MgAg2SnSe4 (I-42m), +1% biaxial strain in the (100) plane
functional: DFT (PBEsol)
volume: 26.9 Å3/atom

iridium diboride (IrB2) (Pmmn)
functional: hybrid DFT (HSE06)
volume: 9.4 Å3/atom

BiSCl (P21/m)
functional: HSE06+D3
volume: 29.1 Å3/atom
measured: BiSCl (Pnma): volume = 25.33 Å³/atom (diffraction)

intermetallic ZrAuGa2 (P4/mmm)
functional: OFR2
volume: 17.1 Å3/atom

gallium monoselenide (GaSe) (C2/m)
functional: PET-OMat-S+D3(BJ) (machine-learned potential)
volume: 24.6 Å3/atom
measured: GaSe (P63/mmc): volume = 24.24 Å³/atom (diffraction)

rubidium hexachlorohafnate (Rb2HfCl6) (R-3)
functional: SG4
volume: 29.8 Å3/atom

zirconium(IV) silicate (ZrSiO4) (I-4m2)
functional: rigid-ion Morse (force field)
volume: 24.4 Å3/atom
measured: ZrSiO4 (I41/amd): volume = 10.90 Å³/atom (diffraction)

titanium orthosilicate (TiSiO4) (I-4), +1% isotropic strain within the (001) plane
functional: DFT (PBEsol)
volume: 20.7 Å3/atom

indium bismuth antimonide In4BiSb3 (P-43m), [001] axis strained uniaxially by +0.8%
functional: DFT (PBEsol)
volume: 35.5 Å3/atom

carborundum (SiC) (I2_12_12_1), at a pressure of 5 GPa
functional: vdW-DF2
volume: 11.3 Å3/atom
measured: SiC (R3m) at ambient pressure: volume = 10.36 Å³/atom (diffraction)

ZrTiSe3S3 (Pm)
functional: r²SCAN+D3(BJ)-ATM
volume: 21.3 Å3/atom

AlB4N3P2 (R3m), -2% isotropic strain within the (0001) plane
functional: DFT (PBEsol)
volume: 8.8 Å3/atom

intermetallic Nb3Ru (Fm-3m)
functional: DFT-LDA
volume: 16.0 Å3/atom

NaAl2S3I (Cm)
functional: DFT (PBEsol)
volume: 26.2 Å3/atom

magnesium cadmium sulfide MgCdS2 (R3m), +0.75% isotropic strain within the (0001) plane
functional: mBEEF
volume: 24.4 Å3/atom

BiAlO2S (P4mm)
functional: DFT (PBEsol)
volume: 15.2 Å3/atom

titanium zirconium tin sulfide TiZrSnS6 (Cm), +1.6% isotropic strain within the (001) plane
functional: MACE-MPA-0+D3(BJ) (machine-learned potential)
volume: 21.5 Å3/atom

Tl2HSeBr (P2_1/m), -1.2% isotropic strain within the (001) plane
functional: DFT (r2SCAN)
volume: 28.0 Å3/atom

A15 V3Ge (Pm-3n)
functional: r²SCAN+rVV10
volume: 13.2 Å3/atom
measured: volume = 13.65 Å³/atom (diffraction)

HfPtS2Se2 (Cm)
functional: PET-MAD-S 1.6+D3(BJ) (machine-learned potential)
volume: 22.0 Å3/atom

PH2F3 (Cmcm), at 1.5 GPa
functional: r²SCAN+D3(BJ)
remark: doubtful: it relaxed to a cell whose proportions differ from the given one's by over 8%
volume: 10.2 Å3/atom

Ta10MoW (C2/m), -0.75% biaxial strain in the (001) plane
functional: PET-MAD-S 1.6 (machine-learned potential)
volume: 17.6 Å3/atom

burnt lime (CaO) (P6_3/mmc), +1.5% isotropic strain within the (0001) plane
functional: DFT (r2SCAN)
volume: 14.1 Å3/atom
measured: unstrained CaO (Fm-3m): volume = 13.95 Å³/atom (298 K, diffraction)

tantalum oxide Ta6O (C2/m), at a pressure of 20 GPa
functional: DFT (PBEsol)
volume: 14.8 Å3/atom

cesium strontium magnesium sulfide Cs2SrMg2S4 (C2/m), +0.8% isotropic strain within the (001) plane
functional: MACE-MPA-0+D3(BJ) (machine-learned potential)
volume: 29.5 Å3/atom

Ge2S2SeTe (P3m1)
functional: rVV10
volume: 23.4 Å3/atom

Zr2P2TeSe (Imm2)
functional: DFT (r2SCAN)
volume: 20.6 Å3/atom

NaInSnF6 (P312)
functional: HISS
volume: 18.8 Å3/atom

trifluoroarsine (AsF3) (Pna2_1), at a pressure of 1.5 GPa
functional: HSE06+D3(BJ)
volume: 14.7 Å3/atom

Rb2NaAgTiSe4 (C222)
functional: PET-MAD-S 1.6+D3(BJ) (machine-learned potential)
volume: 30.2 Å3/atom

OII-hafnium(IV) oxide, [010] axis strained uniaxially by -2%
functional: DFT (r2SCAN)
volume: 9.8 Å3/atom
measured: unstrained HfO2 (P21/c): volume = 11.53 Å³/atom (diffraction)

LaYTl2Te3S (Pm)
functional: WC
volume: 32.8 Å3/atom